Simulation summary

Calculations on In5AlP6 (Pm) with MACE-MPA-0 (machine-learned potential) yield a V/N of 25.6 A^3/atom.
Calculations on Si3C2Sn (P3m1) (at p = 8 GPa) with GGA-PBEsol yield a V/N of 14.3 A^3/atom.
Calculations on ZrNb2Ti3Ge2Si (Amm2) (+1.2% (010) biaxial strain) with GGA-PBEsol yield a V/N of 16.6 A^3/atom.
With PET-OMat-S (machine-learned potential), we obtain for Ga7As6Sb (R3m) a V/N of 24.7 A^3/atom.
With r2SCAN+rVV10, we obtain for C7H16F3NO3S (P-1) (at p = 0.5 GPa) a V/N of 8.9 A^3/atom. When C7H16F3NO3S (P-1) at ambient pressure is measured, the volume is 10.01 Å³/atom (173 K, diffraction).
Calculations on α-SrSiO3 (uniaxial [010] strain of +2.4%) with GGA-PBEsol yield a V/N of 15.0 A^3/atom. As measured, unstrained SrSiO3 (C2/c) has a volume of 14.92 Å³/atom (293 K, diffraction).
With MS-B86bl, we obtain for α-PbO2-type SnO2 a V/N of 12.2 A^3/atom. In the lab, SnO2 (P42/mnm) shows a volume of 11.91 Å³/atom (diffraction).
With GGA-PBEsol, we obtain for Ti5Hf (Amm2) a V/N of 17.5 A^3/atom.
Calculations on SrB6 (Pm-3m) with DFT-LDA yield a V/N of 10.1 A^3/atom.
With r2SCAN+SOC, we obtain for MoFeIr2 (P4/mmm) (uniaxial [001] strain of -1.2%) a V/N of 13.4 A^3/atom.
Calculations on MgMn4Se2Te3 (I-4m2) (no spin) with GGA-PBEsol yield a V/N of 22.1 A^3/atom.
Calculations on SrHfF6 (R-3) with PET-MAD-S 1.6 (machine-learned potential) yield a V/N of 21.3 A^3/atom. In experiments on SrHfF6 (P21/c), the volume is 15.94 Å³/atom (293 K, diffraction).
With HSE, we obtain for Mo3Pt5 (Cmmm) a V/N of 15.0 A^3/atom.
With PET-OMat-S (machine-learned potential), we obtain for C14 TiCr2 (P6_3/mmc) (-3% (0001) biaxial strain) a V/N of 13.0 A^3/atom. In the lab, unstrained TiCr2 (P63/mmc) shows a volume of 14.05 Å³/atom (diffraction).
Calculations on Pt5Ag4 (I4/mmm) with GGA-PBEsol yield a V/N of 15.6 A^3/atom.
With GGA-PBEsol, we obtain for Rb2BaCd2S4 (C2/m) a V/N of 29.8 A^3/atom.
Calculations on AgAl2AsSe2 (I-4m2) with PET-OMat-S (machine-learned potential) yield a V/N of 24.8 A^3/atom.
With GGA-PBEsol, we obtain for HfV2C2 (C2/m) (Immm-type ordering) a V/N of 11.9 A^3/atom.
With r²SCAN, we obtain for Sc4ZrS (C2/c) (at p = 1 GPa) a V/N of 22.8 A^3/atom.
Calculations on CaAgZnSi2 (I-4m2) with HSE yield a V/N of 18.7 A^3/atom.
Calculations on Sr2SiH8 (C2/m) with GGA-PBEsol yield a V/N of 12.7 A^3/atom.
Calculations on LiMoPO (Pmma) with OFR2 (remark: doubtful: the cell isn't fully relaxed) yield a V/N of 14.1 A^3/atom.
Calculations on Ba2UZnO6 (Fm-3m) with GGA-PBEsol yield a V/N of 14.5 A^3/atom.
Calculations on ZrPt4Se8Te2 (P3m1) with optPBE-vdW yield a V/N of 24.1 A^3/atom.
With HSE, we obtain for MgCdBe2Te4 (P3m1) a V/N of 28.1 A^3/atom.
With HSE, we obtain for ScPd3B (Pm-3m) a V/N of 14.8 A^3/atom.
Calculations on TiIrSi (Pnma) with HSE12s yield a V/N of 14.2 A^3/atom.
With GGA-PBEsol, we obtain for Ba3Ti2O7 (Imm2) (-3% (010) biaxial strain) a V/N of 13.5 A^3/atom.
Calculations on β-cristobalite SiO2 (I-42d) (+2.4% (100) biaxial strain) with DFT-LDA yield a V/N of 13.7 A^3/atom. As measured, unstrained SiO2 (P3221) has a volume of 12.55 Å³/atom (diffraction).
Calculations on VCo3 (P6_3/mmc) (-3% (0001) biaxial strain) with GGA-PBEsol yield a V/N of 9.9 A^3/atom. Experimentally, unstrained VCo3 (P6/mmm) has a volume of 11.21 Å³/atom (diffraction).
With GGA-PBEsol, we obtain for BaCaAg2Te2F2 (P4mm) a V/N of 22.1 A^3/atom.
Calculations on Bi2VAsO8 (I-4) with SCAN yield a V/N of 12.7 A^3/atom.